{"compound": "WMo3S8", "space_group": "Pmm2", "system": "+2.4% biaxial strain in the (010) plane, other dimensions held", "method": "optB88-vdW", "electron effective mass [m_e]": 0.62}
{"compound": "trirutile MgTa₂O₆", "method": "DFT-PBEsol", "remark": "doubtful: the k-points may have missed a band edge, or a crossing of bands", "electron effective mass [m_e]": 1.66}
{"compound": "Pb₂ZnF₆", "space_group": "No. 139", "method": "rVV10", "remark": "without LO-TO splitting", "highest zone-center phonon [cm-1]": 475}
{"compound": "CaYb", "space_group": "Pmmn", "system": "-0.75% uniaxial strain along [100]", "method": "DFT-PBEsol", "volume [Å³/atom]": 38.8}
{"compound": "Al2PAs", "space_group": "Pm", "system": "+1.6% uniaxial strain along [010]", "method": "DFT-PBE", "lowest optical phonon at the zone centre (negative if imaginary) [cm⁻¹]": 72.89, "mean electronic relative permittivity": 8.839, "long-wavelength refractive index (mean over directions)": 2.973}
{"compound": "PtSe₂", "space_group": "No. 205", "method": "PBE+D3(BJ)", "bulk modulus [GPa]": 124}
{"compound": "BaAl₂", "space_group": "No. 129", "method": "PET-OMAD-S (machine-learned potential)", "shear modulus (Hill average) [GPa]": 22.45, "Young's modulus (Hill average) [GPa]": 54.81, "elastic constant C11 [GPa]": 71.06, "elastic constant C12 [GPa]": 10.74, "elastic constant C13 [GPa]": 21.86, "elastic constant C33 [GPa]": 45.54}
{"compound": "Ga₂AlPAs₂", "space_group": "No. 119", "system": "+0.75% strain applied along the [100] axis", "method": "PBE0@PBE", "computed band gap [eV]": 2.66}
{"compound": "BaPbZrNbO₆", "space_group": "No. 99", "method": "SevenNet-0 (machine-learned potential)", "lowest optical phonon at the zone centre (negative if imaginary) [cm⁻¹]": -38.86}
{"compound": "ordered InTe₀.₅Se₀.₅", "system": "2D slab, isotropic in-plane strain of -3%", "method": "DFT-PBEsol", "computed band gap [eV]": 1.06}
{"compound": "L12 Ni₃Fe", "method": "DFT-PBE", "density of states within about 0.2 eV of the Fermi level [states/eV per atom]": 0.748, "mean Fermi velocity [10⁵ m/s]": 3.266, "spin polarisation near the Fermi level [%]": -59.73, "shear modulus (Hill average) [GPa]": 98.64, "Young's modulus (Hill average) [GPa]": 253.7, "elastic constant C11 [GPa]": 279.6, "expt.": "C11 = 246 GPa (298 K)"}
{"compound": "KIn2CSb", "space_group": "P4mm", "method": "TPSS", "volume [Å³/atom]": 28.7}
{"compound": "Pd₃AuBiSn", "space_group": "No. 156", "method": "MACE-MPA-0 (machine-learned potential)", "shear modulus (Hill average) [GPa]": 9.80, "Young's modulus (Hill average) [GPa]": 28.42, "elastic constant C11 [GPa]": 128.3, "elastic constant C12 [GPa]": 94.69, "elastic constant C13 [GPa]": 77.19, "elastic constant C33 [GPa]": 107.9}
{"compound": "SrMgCuSb₂", "space_group": "No. 156", "method": "DFT-PBEsol", "volume [Å³/atom]": 26.7}
{"compound": "CSi₃", "space_group": "No. 156", "method": "DFT-r2SCAN", "volume [Å³/atom]": 14.7}
{"compound": "ordered Sc₀.₅In₀.₅N", "space_group": "No. 166", "method": "DFT-PBEsol", "lowest optical phonon at the zone centre (negative if imaginary) [cm⁻¹]": 133.2, "mean electronic relative permittivity": 9.088}
{"compound": "inverse perovskite Sc₃InN", "method": "r2SCAN+SOC", "density of states within about 0.2 eV of the Fermi level [states/eV per atom]": 0.458}
{"compound": "LuInGa₂O₆", "space_group": "No. 164", "system": "under biaxial strain of -1% in the (0001) plane", "method": "PBE+D3", "computed smallest direct gap [eV]": 1.737}
{"compound": "K₂PbO₃", "space_group": "No. 63", "method": "SevenNet-0 (machine-learned potential)", "remark": "without LO-TO splitting", "highest zone-center phonon [cm-1]": 569}
{"compound": "CoNi₂Si₆", "space_group": "No. 71", "system": "+2% strain applied along the [010] axis", "method": "DFT (LDA)", "density of states within about 0.2 eV of the Fermi level [states/eV per atom]": 0.159}
{"compound": "1T-PdTe₂", "method": "TPSS", "volume [Å³/atom]": 25.0, "expt.": "volume = 23.90 Å³/atom (113 K, diffraction)"}
{"compound": "LaScAl₂O₆", "space_group": "No. 164", "system": "+1% biaxial strain in (101̄0), no Poisson relaxation", "method": "PBE0", "computed band gap [eV]": 5.71}
{"compound": "CaAg₅", "space_group": "No. 191", "method": "MACE-MPA-0 (machine-learned potential)", "formation energy [eV/atom]": -0.17}
{"compound": "Ti3W2Al11", "space_group": "P4mm", "system": "-2.4% uniaxial strain along [110]", "method": "DFT-r2SCAN", "computed band gap [eV]": 0.00}